DFT results

Q: What does MACE-MPA-0 (machine-learned potential) give for B4La2Mn4Rh (space group Fmmm)?
A: The energy of formation is -0.33 eV/atom.

Q: What does r²SCAN0 give for 8H-carborundum (space group P63mc)?
A: The computed widest gap near the Fermi level is 3.639 eV and the computed gap between filled and empty levels is 3.639 eV.
Measurements on it find a band gap of 2.8 eV (8-layer polytype, optical).

Task: estimate the DFT-PBEsol result for an antimony substitutional on silicon (Sb_Si) in Au2Si2Y (space group I4/mmm) (1 in 10).
Answer: density of states within about 0.4 eV of the Fermi level 0.236 states/eV per atom

Q: What does DFT-PBEsol give for an iodine substitutional on sulfur (I_S) (site 2 of 7) in Ag4Ge2HgS7 (space group Cc) (1 in 14)?
A: The lattice constant a is 17.93 Å, the lattice constant b is 6.863 Å, the lattice constant c is 10.34 Å, the mean distance from the doped site to its 4 nearest neighbours is 2.854 Å and the change in volume per atom is 3.574 %.

Task: estimate the AM05 result for a neutral arsenic self-interstitial (As_i) in AsAuTe (space group Pnma) (24-atom cell).
Answer: density of states within about 0.4 eV of the Fermi level 0.325 states/eV per atom

Q: What does PBEsol+DMFT give for a neutral nickel vacancy (V_Ni) (site 1 of 2) in CuGeNi2O6 (space group R3) (40-atom cell)?
A: The largest lasting moment of a d shell in the paramagnet is 1.717 μB and the largest instantaneous moment of a d shell is 1.817 μB.

Task: estimate the CHGNet 0.3.0 (machine-learned potential) result for AgCu2Ni3O6 (space group C2/m).
Answer: transverse speed of sound in a polycrystal 1.675 km/s and elastic Debye temperature 252.1 K

Q: What does DFT-r2SCAN give for Ba3Cd3Ga6LiZn2 (space group C2)?
A: The mean distance from Zn to its 5 nearest neighbours is 2.712 Å and the mean distance from Li to its 5 nearest neighbours is 2.766 Å.

Task: estimate the DFT-HSE06 result for the (101) face of CuSn4Ti (space group P4/mcc) (4.2 Å film) (remark: doubtful: it includes the strain energy of another functional's geometry).
Answer: surface energy 0.60 J/m2

Q: What does DFT-HSE06 give for an antimony substitutional on arsenic (Sb_As) (8-fold site) in As3Ca6O2 (space group Fmmm) (1 in 9)?
A: The density of states within about 0.4 eV of the Fermi level is 0.447 states/eV per atom.

Q: What does r²SCAN+D3(BJ)+SOC give for the (11-20) face of In2Mg2SrZn2 (space group R-3m) (4.6 Å film) (remark: doubtful: it includes the strain energy of another functional's geometry)?
A: The surface energy is 0.82 J/m2.

Q: What does MS-PBEl give for AlRu4Ta3 (space group P4/mmm)?
A: The density of states within about 0.2 eV of the Fermi level is 0.599 states/eV per atom.

Task: estimate the PET-MAD-S 1.6 (machine-learned potential) result for NbCoAs (space group Pnma).
Answer: volume 13.8 Å³/atom

Task: estimate the SevenNet-l3i5 (machine-learned potential) result for the (001) face of NiSi2Zr (space group Cmcm) (3.8 Å film).
Answer: surface energy 1.48 J/m2

Q: What does MACE-MPA-0 (machine-learned potential) give for Co3Ni3Si6Zr (space group Cmm2)?
A: The energy of formation is -0.58 eV/atom.

Q: What does DFT-PBEsol give for MgPd4Pt (space group Cmmm)?
A: The lowest optical phonon at the zone centre (negative if imaginary) is 115.0 cm⁻¹.